According to a learned potential, at 300 K with vibrations, on a structure that the potential relaxed and DFT didn't, VNiP [P-62m] has a vibrationally corrected equilibrium volume at room temperature (machine learning interatomic potential) of 11.69 Å³ per atom.
At the r²SCAN+rVV10 level, Tl3AsO4 [P63] shows a pressure coefficient of the mean refractive index of 103.71 10⁻³ per GPa, a max. stress optical coefficient (SOC) of 32.2 per TPa, a max. AOFM for longitudinal acoustic waves of 282.16 10⁻¹⁵ s³/kg and a maximum Brillouin figure of merit n⁷p²/(ρv) of 1904.4 10⁻⁹ m² s/kg.
According to GGA-PBEsol, YRu₂Ge₂ [I4/mmm] has an intrinsic resistivity at 300 K of 21.3 uOhm cm.
According to r²SCAN+rVV10, Ta₃Te₂ [Cmme] has a maximum plasma frequency over all directions of 1.84 eV.
According to r²SCAN+rVV10, Tl₂SrHfS₄ [C2/c] has a computed band gap of 1.63 eV.
At the Boltzmann equation in PET-MAD (on a structure that the potential relaxed and DFT didn't) level, HfSe2 [P-3m1] (temperature: 300) shows a phonon mean free path at which the normalized cumulative κL reaches 0.5 (BTE with an MLFF, T = 300 K) of 57.6 nm.
According to HSE, AgO [P42/mmc] has a computed band gap of 0.00 eV. Measurements on AgO (P21/c) find a band gap of 1.0 eV (lower end of a quoted experimental range).
According to r²SCAN, Cs₂ZrO₃ [Cmcm] has an ε_inf of 3.33, a lowest optical phonon frequency at Γ of 45 cm^-1, a frequency of the highest optical mode at the Γ point (LO–TO splitting included) of 725 cm^-1, a mean wavenumber of the polar vibrational modes of 62 cm^-1 and an ionic contribution to the static dielectric constant of 10.3.
According to GGA-PBEsol, LiTi₃Al₄ [P4/mmm] has an enthalpy of formation of -0.33 eV/atom.
According to r²SCAN, SnTaS2 [P63/mmc] has a flat-surface solar absorptance of 48 %, a plasmonic quality factor −ε1/ε2 at 633 nm of 0.25, a 633 nm reflectivity of 53 % and a visible light transmission (VLT) at 10 nm film thickness of 48 %.
According to HSE, Cs₃Nb₂Cl₁₅ [P-1] has a computed smallest direct band-gap energy Eg,dir of 3.04 eV.
At the GGA-PBE level, GaAlV2O8 [Cm] shows a net magnetic moment μ of 0.00 Bohr magnetons per atom.
According to r²SCAN, LiLaSnSi [Cmcm] has an enthalpy of formation of -0.68 eV/atom.
At the isotropic Eliashberg theory in r²SCAN level, ThRh₂Ge₂ [P4/nmm] shows a superconducting critical temperature Tc from the isotropic Eliashberg equations of 3.4 K.
According to time-dependent r²SCAN, AlCrO3 [R3c] has a main EELS peak energy (TDDFT) of 25.8 eV.
According to optB86b-vdW, Tl3BO3 [P63/m] has a mean atomic volume of 20.0 Å³ per atom. When it is measured, the volume is 20.09 Å³/atom (diffraction).